rhombohedral Sr₁₀As₅ClBr₄ in R3̄m; DFT-PBE; CBM effective mass: 0.22 mₑ
sphalerite-type cadmium telluride, (110)-plane biaxial strain: +1%, cell clamped out of plane; DFT-PBE (remark: without LO-TO splitting); highest-frequency Γ mode without LO–TO splitting: 131 cm-1 [measured: unstrained CdTe (F-43m): highest zone-centre phonon 141 cm⁻¹ (Raman scattering)]
monoclinic Bi₂SbNi₃O₉ in C2/m; PBE+U; lattice parameter a: 17.52 Å; lattice constant b: 7.996 Å; lattice constant c: 5.685 Å; angle between the a and c axes of the conventional cell: 107.4 °
orthorhombic VTiNb₂Si₄ in Pmm2; DFT-PBEsol; V/N: 14.7 A^3/atom
triclinic Cr₂Tl₂As₂O₇ in P1; PBE+U; maximum site-projected spin moment: 2.990 Bohr magnetons
trigonal AlGaAs₂ in P3m1; DFT-PBEsol; directional harmonic mean hole mass ⟨1/mh*⟩⁻¹: 0.167 mₑ
VMn₂SbSe₅, two-dimensional (2D) nanosheet; DFT-PBEsol; mean nearest-neighbor separation: 2.620 Å; out-of-plane distance between the outermost atoms: 12.49 Å; lattice parameter a: 3.770 Å; Se-site bond distance averaged over the first neighbor shell: 2.686 Å
tetragonal Nb₄CN₂ in I4/mmm, -1.5% (001) biaxial strain; PET-OMAD-S (machine-learned potential); E_strain: 9.760 meV/atom; ⟨σ∥⟩ (tension positive): -9.033 GPa